Calculated properties

Q: What does r2SCAN give for CoPtCu (space group I4mm)?
A: The electronic DOS in a window of about ±0.2 eV centered on the Fermi energy is 0.550 states/eV per atom, the mean Fermi speed is 4.584 10⁵ m/s, the spin polarization ratio near the Fermi energy is -43.60 % and the max. atomic spin moment m<sub>s</sub> is 2.088 μ_B.

Experiment gives ZnO (P63mc) a volume of 11.90 Å³/atom (293 K, diffraction).
Task: estimate the LDA result for wurtzite ZnO (space group P63mc).
Answer: mean atomic volume 11.3 Å^3/atom

Task: estimate the PBEsol result for BSnN2Cl (space group I-4m2).
Answer: ε<sub>s</sub> 17.2

Task: estimate the LAK result for tungsten(VI) sulfide (space group I4/mcm) (under an applied pressure of 3 GPa) (remark: doubtful: it includes the strain energy of another functional's geometry).
Answer: H − H(P4/nmm) -233.3 meV/atom

Task: estimate the WC result for VSiC<sub>2</sub> (space group P6<sub>3</sub>mc).
Answer: electronic DOS in a window of about ±0.2 eV centered on the Fermi energy 0.538 states/eV per atom

Q: What does SCAN give for TlSbGe<sub>2</sub>N<sub>4</sub> (space group I-4)?
A: The electronic DOS in a window of about ±0.2 eV centered on the Fermi energy is 0.378 states/eV per atom.

Q: What does PBE give for ordered In<sub>0.5</sub>Ga<sub>0.25</sub>Al<sub>0.25</sub>O (space group P312)?
A: The crystallographic density D<sub>x</sub> is 6.395 g/cc, the avg. NN distance r<sub>NN</sub> is 2.046 angstrom, the lattice parameter a is 5.171 angstrom and the c-axis length is 13.13 angstrom.

As measured, unstrained PtSe2 (P-3m1) has a volume of 20.18 Å³/atom (diffraction).
Q: What does PBE+D3(BJ) give for CdI2-type platinum(IV) selenide (-1% [1-100] uniaxial strain)?
A: The mean atomic volume is 19.7 Å^3/atom.

When unstrained HfO2 (phase not stated) is measured, the smallest direct gap is 5.9 eV.
Q: What does GW (G₀W₀@PBE) give for tetragonal hafnium dioxide (+2% [001] uniaxial strain)?
A: The calculated minimum direct energy gap is 6.370 eV.

Q: What does r2SCAN give for Zr<sub>2</sub>TiPdSi<sub>4</sub> (space group Pm) (-2.4% (010) biaxial strain)?
A: The longest Zr–neighbour distance in the first coordination sphere is 2.863 angstrom and the strain perpendicular to the (010) plane is 1.918 %.

Task: estimate the rSCAN result for ordered KTa<sub>0.5</sub>Nb<sub>0.5</sub>O<sub>3</sub> (space group P4/mmm) (remark: doubtful).
Answer: hole effective mass (harmonic mean over directions) 1.463 m₀

Q: What does LAK give for ordered YSc<sub>0.5</sub>In<sub>0.5</sub>N<sub>2</sub> (space group R3m)?
A: The conduction-band effective mass is 0.42 m₀.

Task: estimate the GFN1-xTB (tight binding) result for ordered Ge<sub>0.75</sub>Si<sub>0.25</sub> (space group P6<sub>3</sub>mc) (-0.8% (0001) biaxial strain).
Answer: lowest Γ-point phonon frequency excluding acoustic modes (imaginary reported as negative) 42.86 cm⁻¹

Q: What does HSE06@PBE give for ordered Al<sub>0.25</sub>In<sub>0.75</sub>As (space group Cm)?
A: The calculated band gap is 0.77 eV.

Q: What does PET-MAD-S 1.6+D3(BJ) (machine-learned potential) give for SnC (space group R3m) (+1.5% biaxial strain in the (0001) plane)?
A: The mean atomic volume is 16.3 Å^3/atom.

Task: estimate the LDA result for a sheet of AlCl3.
Answer: E<sub>vac</sub> − E<sub>VBM</sub> 7.97 eV